DFT results

## CoAuCuBi3 (P-3m1), -2.4% biaxial strain parallel to (11-20), zero out-of-plane strain
r2SCAN results
near-Fermi-level density of states (DOS, window half-width ≈ 0.4 eV): 0.561 states/eV per atom
ΔE vs. the undeformed cell: 16.95 meV/atom
mean in-plane stress σ_∥ (positive = tensile): -5.351 GPa

## Ti4TaAl5 (P4/mmm), -0.8% equibiaxial strain in (001)
PBEsol results
near-Fermi-level density of states (DOS, window half-width ≈ 0.2 eV): 0.792 states/eV per atom
ΔE vs. the undeformed cell: 1.319 meV/atom
mean in-plane stress σ_∥ (positive = tensile): -1.601 GPa

## RuSi (P4/nmm)
r2SCAN results
cell volume per atom: 13.2 Å³/atom

## NbIr2 (Cmcm)
r2SCAN results
mass density: 17.32 g/cc
avg. NN distance r_NN: 2.735 Å
lattice parameter a: 2.828 Å
lattice parameter b: 14.48 Å
c lattice constant: 4.472 Å
average of the 12 shortest interatomic distances from the Nb site: 2.785 Å

## ordered Sn0.5Ge0.5O2 (Cmmm), -1.2% equibiaxial strain in (100)
evGW0@PBEsol results
calculated lowest direct band-gap energy E_dir: 3.414 eV

## IrNi6Au (P4/mmm)
HSE06 results
cell volume per atom: 12.7 Å³/atom

## BaNiCl6 (R-3m), at 1 GPa
M06-SX results
calculated electronic band gap: 1.45 eV

## RbHgTlCl6 (P312), in the CsHgTlCl6 lattice
PET-OMAD-S (machine-learned potential) results
shear modulus (VRH average): 3.37 GPa
E_Hill: 9.19 GPa
elastic modulus C11: 20.25 GPa
elastic modulus C12: 13.32 GPa
elastic modulus C13: 4.91 GPa
elastic modulus C33: 16.54 GPa

## W3Se3S2Te (Cm)
rev-vdW-DF2 results
calculated electronic band gap: 0.72 eV

## TlMgSbBr6 (P312), at a pressure of 0.5 GPa
PBEsol results
calculated electronic band gap: 2.43 eV

## RuIr8 (I4/mmm)
r2SCAN results
lattice parameter a: 8.156 Å
c lattice constant: 3.844 Å
mass density: 21.28 g/cc
avg. NN distance r_NN: 2.698 Å
smallest first-neighbour distance of ruthenium: 2.703 Å
maximum distance from Ru to its first-shell neighbors: 2.707 Å

## AgTlO2 (R-3m)
BLYP results
near-Fermi-level density of states (DOS, window half-width ≈ 0.2 eV): 0.337 states/eV per atom
mean Fermi velocity ⟨v_F⟩: 1.981 10⁵ m/s
shear modulus (VRH average): 17.09 GPa
E_Hill: 47.54 GPa
elastic modulus C11: 91.13 GPa
elastic modulus C12: 48.63 GPa

## M'-GdTaO4
PBEsol+U results
maximum local spin moment: 6.848 Bohr magnetons

## Pt4Ni3PdAu4Al4 (I4mm)
HSE06 results
calculated electronic band gap: 0.00 eV

## MgTiF6 (P-31c)
PET-MAD-S 1.6 (machine-learned potential) results
remark: without LO-TO splitting
maximum zone-center phonon frequency (no LO-TO splitting): 701 cm-1

## CO (Pnma), at a pressure of 2 GPa
LDA results
remark: doubtful
directionally averaged hole effective mass (harmonic mean): 3.659 m₀

## FeRu2 (I4/mmm)
PBEsol+DMFT results
largest lasting magnetic moment of any d shell in the paramagnetic regime: 0.983 Bohr magnetons
largest instantaneous d-electron local moment: 2.083 Bohr magnetons
quasiparticle mass renormalization: 1.837

## NaSr2Pb2B3N6 (Fmmm)
HSE06 results
average electron effective mass: 0.45 m₀

## TiTa2Mo (F-43m)
HSE06 results
near-Fermi-level density of states (DOS, window half-width ≈ 0.2 eV): 1.172 states/eV per atom
mean Fermi velocity ⟨v_F⟩: 5.656 10⁵ m/s

## Sc2RePt3Si4 (P-4m2)
r2SCAN results
ΔE_f: -0.91 eV atom⁻¹

## YCu4Al2 (I4/mmm), -3.6% equibiaxial strain in (001)
GAM results
near-Fermi-level density of states (DOS, window half-width ≈ 0.2 eV): 0.364 states/eV per atom
ΔE vs. the undeformed cell: 37.20 meV/atom
mean in-plane stress σ_∥ (positive = tensile): -11.25 GPa

## SnTe3 (P4/nmm)
PBEsol results
lattice parameter a: 4.400 Å
c lattice constant: 12.79 Å
mass density: 6.726 g/cc
avg. NN distance r_NN: 3.077 Å

## Ta5Cr2 (R-3m), +1.5% biaxial strain parallel to (0001), zero out-of-plane strain
WC results
near-Fermi-level density of states (DOS, window half-width ≈ 0.2 eV): 1.075 states/eV per atom

## MnPtSn (F-43m), in the UPtSn lattice
LDA results
near-Fermi-level density of states (DOS, window half-width ≈ 0.2 eV): 0.784 states/eV per atom
mean Fermi velocity ⟨v_F⟩: 4.781 10⁵ m/s
spin polarization around the Fermi energy: -32.68 %
maximum local spin moment: 3.992 Bohr magnetons
experiment: unstrained MnPtSn (cubic half-Heusler, F-43m): ordered moment 3.52 μB (for Mn, 2 K, powder neutron diffraction)

## Hf2Zr4CoSn2 (Amm2)
PBEsol results
compression modulus: 122 GPa

## Hf2CrMn (Fm-3m)
r²SCAN+SOC results
near-Fermi-level density of states (DOS, window half-width ≈ 0.2 eV): 0.587 states/eV per atom
maximum local spin moment: 2.877 Bohr magnetons
largest orbital moment magnitude on any atom: 0.089 Bohr magnetons

## Zr8MnNi (C2/m), ε_[010] = +0.75%, uniaxial
PET-OMat-S (machine-learned potential) results
cell volume per atom: 20.4 Å³/atom

## CaLaBiZrO6 (R3)
PBEsol results
cell volume per atom: 14.8 Å³/atom

## C2Cl6Se (P2_1/m), at a pressure of 3 GPa
evGW0@r²SCAN results
calculated electronic band gap: 3.34 eV

## AgCu (P4/mmm)
SevenNet-l3i5 (machine-learned potential) results
compression modulus: 118 GPa

## Ti3Cr5 (Im-3m)
PBEsol results
remark: doubtful
magnetic moment per atom: 0.28 μB/atom

## VIr3 (I4/mmm)
r2SCAN results
ΔE_f: -0.44 eV atom⁻¹